Sc2AlGaN4 (P2/m), 2 + 2 superlattice
functional: DFT-PBE
mean electron mass: 0.38 m_e

MoTe2, 2D sheet
functional: DFT (r2SCAN)
electron affinity: 3.8 eV

Cu2ScAlO4 (P-3m1), 1 + 1 superlattice
functional: DFT-PBEsol
energy of formation: -2.2 eV/atom

Cu2MnSnSe2S2 (Fmm2), superlattice period 1 + 1
functional: rSCAN
density of states within about 0.4 eV of the Fermi level: 0.113 states/eV per atom
spin polarisation near the Fermi level: 9.53 %
largest spin moment on one atom: 4.301 μB

Ti2TaAlC2 (P63/mmc)
functional: PET-OMat-S (machine-learned potential)
volume: 13 Å³/atom

Al2InGaP2As2 (R3m), superlattice period 2 + 2
functional: DFT (LDA)
mean electron mass: 0.09 m_e

HfGeZr2O8 (P1), 2 + 2 superlattice
functional: DFT-PBE
density: 6.758 g/cm³
mean distance to the nearest neighbour: 1.968 Å
lattice constant a: 5.065 Å
lattice constant b: 5.078 Å
lattice constant c: 10.82 Å
mean distance from Hf to its 7 nearest neighbours: 2.172 Å

NbMoSe2S2 (P3m1), 2 + 2 superlattice
functional: PBE+D3(BJ)
volume: 19 Å³/atom

Mn3Fe3Ge2 (P-6m2)
functional: DFT (LDA)
net moment: 1.2 μB/atom

NaLiNb2O6 (R3), superlattice period 1 + 1
functional: DFT-PBE
density: 4.402 g/cm³
mean distance to the nearest neighbour: 1.960 Å
lattice constant a: 5.393 Å
lattice constant c: 14.00 Å
mean distance from Li to its 6 nearest neighbours: 2.230 Å
mean distance from Na to its 6 nearest neighbours: 2.424 Å

WMoSe2S2 (P3m1), superlattice period 2 + 2
functional: DFT (LDA)
volume: 18 Å³/atom

HgPbMg2Se4 (P3m1), 1 + 1 superlattice
functional: GW (G0W0@PBEsol)
theoretical band gap: 1.3 eV

W6ReMo (P-4m2), superlattice period 1 + 1
functional: MACE-MPA-0 (machine-learned potential)
shear modulus (Hill average): 89.76 GPa
Young's modulus (Hill average): 245.4 GPa
highest zone-centre vibration of the computed cell: 221.3 cm⁻¹
Poisson's ratio (Hill average): 0.367
longitudinal speed of sound in a polycrystal: 4.891 km/s
transverse speed of sound in a polycrystal: 2.240 km/s

Ta2SiS2, sheet, two layers, turned 180°, S over S
functional: rev-vdW-DF2
work function: 5.3 eV

Ag2YInTe4 (I-4), superlattice period 1 + 1
functional: DFT-PBE
volume: 37 Å³/atom

Rb2Li2SeS (P21/m), superlattice period 2 + 2
functional: DFT (r2SCAN)
mean electron mass: 0.32 m_e

ZnCdSeTe (P-4m2), 2 + 2 superlattice
functional: DFT-PBEsol
hole mass (harmonic mean over directions): 0.152 m_e

BiSbSe2Te, 2D sheet, 2L, parallel orientation, Se eclipsing Se
functional: HSEsol
remark: doubtful: it includes the strain energy of another functional's geometry
binding energy of the two layers: 0.005 J/m²

ScSbSeTe2, sheet, two layers, turned 180°, Se over a deeper Te
functional: PBE+D3(BJ)
binding energy of the two layers: 0.387 J/m²

Ga2SeS, sheet, two layers, turned 180°, S over Ga
functional: PBEsol+D3
theoretical band gap: 1.8 eV

Hg2TeSe (P3m1)
functional: DFT-PBEsol
energy of formation: -0.2 eV/atom

CsSnClI2 (P4/mmm)
functional: PET-OMat-S (machine-learned potential)
volume: 45 Å³/atom

InSe, 2D sheet, two monolayers stacked with a 180° twist, selenium above selenium
functional: PBE+D3(BJ)
ionization energy: 5.7 eV

rutile (TiO2)
functional: DFT-PBE
volume: 11 Å³/atom
experimental value: volume = 10.39 Å³/atom (300 K, diffraction)

Al3Ga3P2As2Sb2 (Pm), 1 + 1 superlattice
functional: hybrid DFT (HSE06)
theoretical band gap: 0.8 eV

AlAg (P4/mmm), superlattice period 3 + 3
functional: DFT-PBE
density of states within about 0.4 eV of the Fermi level: 0.363 states/eV per atom
Drude plasma energy (mean over directions): 8.502 eV
Drude plasma energy (in the basal plane): 9.274 eV
Drude plasma energy (along c): 6.697 eV
resistivity times mean free path, ρλ (mean over directions): 8.203 10⁻¹⁶ Ω m²
resistivity times mean free path, ρλ (in the basal plane): 6.927 10⁻¹⁶ Ω m²

BiSbSeTe2, 2D sheet, 180°-twisted bilayer, Te-on-Bi stacking
functional: DFT (LDA)
theoretical smallest direct gap: 0.487 eV

FeCuNi2 (P2/m)
functional: EAM (force field)
shear modulus (Hill average): 64.57 GPa
Young's modulus (Hill average): 168.5 GPa
highest zone-centre vibration of the computed cell: 306.5 cm⁻¹
Poisson's ratio (Hill average): 0.305
longitudinal speed of sound in a polycrystal: 5.145 km/s
transverse speed of sound in a polycrystal: 2.727 km/s

PdPtCd4Zn2 (Pmm2), 1 + 1 superlattice
functional: PET-MAD-S 1.6 (machine-learned potential)
energy of formation: -0.2 eV/atom

HfZrS2SeTe (Cm), superlattice period 1 + 1
functional: r²SCAN+D3(BJ)
density of states within about 0.4 eV of the Fermi level: 0.150 states/eV per atom

CoTe2, 2D sheet, 2L, parallel orientation, Te eclipsing Te
functional: DFT-PBEsol
work function: 4.9 eV

ordered Ga0.5Al0.5N (Pmn21)
functional: HSE06@PBE
theoretical band gap: 4.0 eV